Simulation summary

hexagonal Ni6ZrGe3Si3 (space group P-6m2, No. 187) by PET-OMat-S (machine-learned potential) => bulk modulus 156 GPa
hexagonal AlBP2 (space group P-6m2, No. 187) by DFT (LDA) => mean density of states in a window of roughly ±0.4 eV centred on EF 0.339 states/eV per atom
NbW3S7Se (space group P3m1), -0.8% uniaxial strain along [11-20] by r2SCAN+D3(BJ) => length of lattice vector a 3.222 angstrom, cell parameter along the c axis 24.81 angstrom, calculated density 7.093 g/cm^3, avg. NN distance rNN 2.427 angstrom, shortest S nearest-neighbour distance 2.403 angstrom, maximum first-shell S–neighbour separation r_max 2.447 angstrom
orthorhombic ScBN2 (space group Amm2, No. 38) by rev-vdW-DF2 => calculated density 3.548 g/cm^3, avg. NN distance rNN 1.601 angstrom, length of lattice vector a 13.73 angstrom, cell length b 5.003 angstrom, cell parameter along the c axis 4.566 angstrom, avg. NN distance at the Sc site (3 neighbors) 2.115 angstrom
hexagonal Mo2SSe3 (space group P-6m2, No. 187), (0001) in-plane biaxial strain of -0.5% by PBE+D3(BJ) => harmonic mean of the directional hole effective masses 1.167 m_0, strain energy 0.803 meV per atom, mean in-plane stress (negative in compression) -1.197 GPa
BaCuGaP2 (space group I-4m2) by DFT (PBEsol) => cell volume per atom 20 Å³/atom
monoclinic AlCuSi2O6 (space group C2/c, No. 15) by hybrid DFT (HSE06) => calculated lowest direct bandgap 4.475 eV
Na3Li3CdBr8 (space group C2/m), -1.5% biaxial strain in the (100) plane by DFT (PBEsol) => maximum first-shell Li–neighbour separation r_max 2.848 angstrom, lattice strain perpendicular to the (100) planes 1.133 %
In2GaS4 (space group P3m1) by vdW-DF-C09 => cell volume per atom 24 Å³/atom
tetragonal AlGaTi2 (space group P4/mmm, No. 123), (001) in-plane biaxial strain of +0.75% by DFT (PBE) => softest optical mode frequency at q = 0 (negative if unstable) 151.7 1/cm
cubic Co2Zr (space group Fd-3m, No. 227) by DFT (LDA) => mean density of states in a window of roughly ±0.2 eV centred on EF 1.239 states/eV per atom
trigonal TiK2F6 (space group P-3m1, No. 164) by DFT (r2SCAN) (remark: without LO-TO splitting) => top zone-centre optical mode 605 1/cm [experimental value: highest zone-centre phonon = 614 cm⁻¹ (trigonal, powder, Raman and INS)]